DFT results

Calculations on FeCoMn2B4 (#6) with LDA yield a net spin moment of 0.57 μB per atom.
With HSE06@PBE, we obtain for InGa3N4 (#38) (-1.5% biaxial strain in the (010) plane) a theoretical lowest direct bandgap of 1.794 eV. When In0.25Ga0.75N (alloy, wurtzite, P63mc) is measured, the band gap is 2.71 eV (film, spectroscopic ellipsometry).